First-principles data

compound & space group & case & functional & remark & result & experiment \\
\hline
Cs$_6$OCl$_4$ & R$\bar{3}$c & -2% (0001) biaxial strain & PBE & - & lattice parameter a 13.28 Å; c-axis length 17.11 Å; ρ$_{calc}$ 3.639 g/cc; mean nearest-neighbour distance 3.101 Å; shortest Cs nearest-neighbour distance 2.863 Å; distance from cesium to the furthest atom in its first coordination sphere 2.863 Å & unstrained Cs6OCl4 (R-3c): a = 13.247, c = 16.58 Å (diffraction) \\
InAl$_5$Sb$_2$As$_4$ & Pmm2 & - & SCAN & doubtful: it includes the strain energy of another functional's geometry & formation energy -0.4 eV atom⁻¹ & - \\
Ti$_2$NbCN$_2$ & Amm2 & - & PBEsol & - & volume 10 A^3/atom & - \\
CoPt & Pm$\bar{3}$m & - & LAK & doubtful: it includes the strain energy of another functional's geometry & total energy with respect to the CuPt structure type 6.92 meV/atom & - \\